Calculations on RbK2P (space group Fm-3m) with PBEsol yield a modulus of rigidity (Hill average) of 9.37 GPa, a VRH Young's modulus of 23.83 GPa, a single-crystal elastic constant C11 of 23.99 GPa, a single-crystal elastic constant C12 of 14.06 GPa and a single-crystal elastic constant C44 of 14.31 GPa. With PBEsol, we obtain for Mg4ZnCdS6 (space group C2/m) a polycrystalline shear wave velocity of 3.584 km s⁻¹ and a Debye temperature (elastic) of 456.2 K. Calculations on HfTe2 (space group R-3m) with SCAN+rVV10 yield a density of states within about 0.2 eV of the Fermi energy of 0.211 states/eV per atom. Calculations on BaMg2N2 (space group P-3m1) with DD-RSH-CAM yield a calculated bandgap energy of 2.12 eV. With LDA, we obtain for SnPt2S6 (space group C2/m) an average electron effective mass of 0.56 m_0. Calculations on TiRhCu2 (space group P4/nmm) with MACE-MPA-0 (machine-learned potential) yield a single-crystal elastic constant C44 of 62.89 GPa and a Poisson's ratio ν_H in the Hill approximation of 0.389. With LDA, we obtain for Mg2ZnTe3 (space group Cmc21) (remark: doubtful: it includes the strain energy of another functional's geometry) a formation energy referenced to the P63mc phases of ZnTe and MgTe of 10.91 meV atom⁻¹. Calculations on niobium pentoxide (space group Fdd2) with HSE06 yield a calculated bandgap energy of 5.51 eV. Experimentally, Nb2O5 (amorphous) has a band gap of 3.4 eV. Calculations on CoNi2Cu (space group P4/mmm) (lattice parameters set to CoPt2Cu values) with HSE06 (remark: doubtful: the run may have ended in a false, metastable or unconverged electronic or spin state) yield a wavenumber of the lowest-lying optical phonon at the Brillouin zone centre (negative if imaginary) of -296.5 cm^-1. With r2SCAN+rVV10, we obtain for Sr2MnO3 (space group Immm) (uniaxial [010] strain of -0.5%) a net magnetization of 0.58 μ_B/atom. Calculations on Mg2Zn3Al (space group R-3m) ((0001) in-plane biaxial strain of -1.6%) with r²SCAN yield a cell volume per atom of 16.4 Å^3/atom. With PET-OMat-S (machine-learned potential), we obtain for CuAg (space group P-3m1) (remark: without LO-TO splitting) a maximum zone-center phonon frequency (no LO-TO splitting) of 218 cm^-1. Calculations on AgMnO2 (space group C2/m) ((100) in-plane biaxial strain of -1%) with mBEEF (remark: not the ground state) yield a calculated bandgap energy of 0.51 eV. Measurements on unstrained AgMnO2 (C2/m) find a band gap of 1.43 eV (powder, indirect optical transition). With PBEsol, we obtain for BaSr3Pt4Ni4 (space group Pmm2) a bulk modulus K of 110 GPa. With LDA, we obtain for V2Mn (space group I4/mmm) ((110) in-plane biaxial strain of -0.5%) a cell volume per atom of 11.6 Å^3/atom. Calculations on MgLiCuSnS4 (space group I-4) (+3% biaxial strain parallel to (001), zero out-of-plane strain) with r²SCAN yield a wavenumber of the lowest-lying optical phonon at the Brillouin zone centre (negative if imaginary) of 83.88 cm^-1. Calculations on TaNbWRu (space group P4mm) with r2SCAN+SOC yield a cell volume per atom of 16.3 Å^3/atom. With PET-OMat-S (machine-learned potential), we obtain for Ta2SiB (space group P6_3/mmc) a wavenumber of the lowest-lying optical phonon at the Brillouin zone centre (negative if imaginary) of 78.68 cm^-1. Calculations on Na2TiTeO6 (space group R3) ((0001) in-plane biaxial strain of -2.4%) with HSE06 yield a wavenumber of the lowest-lying optical phonon at the Brillouin zone centre (negative if imaginary) of 162.3 cm^-1. Calculations on Ga2AlNP2 (space group P3m1) (+3% biaxial strain in the (0001) plane) with r²SCAN yield a cell volume per atom of 17.9 Å^3/atom. Calculations on SrLa2O4 (space group Fd-3m) with HSE06 yield a calculated bandgap energy of 5.14 eV. Calculations on TaMo5 (space group P2/m) (uniaxial [100] strain of -1%) with HSE06 yield a cell volume per atom of 15.7 Å^3/atom. With PBEsol, we obtain for MgCdZn2Se4 (space group P-42m) a single-crystal elastic constant C13 of 48.44 GPa, a single-crystal elastic constant C33 of 77.19 GPa, a single-crystal elastic constant C44 of 27.56 GPa, a Poisson's ratio ν_H in the Hill approximation of 0.339, an aggregate compressional wave velocity V_P of 4.127 km s⁻¹ and a polycrystalline shear wave velocity of 2.036 km s⁻¹. Calculations on CsK2Cu3As2 (space group R-3m) (at 4 gigapascals) with r²SCAN yield a unit-cell edge length a of 5.616 Å, a c of 20.37 Å, a mass per unit volume of 4.938 g/cc, an average nearest-neighbor distance of 2.709 Å, a smallest first-neighbour distance of copper of 2.315 Å and a maximum distance from Cu to its first-shell neighbors of 2.315 Å.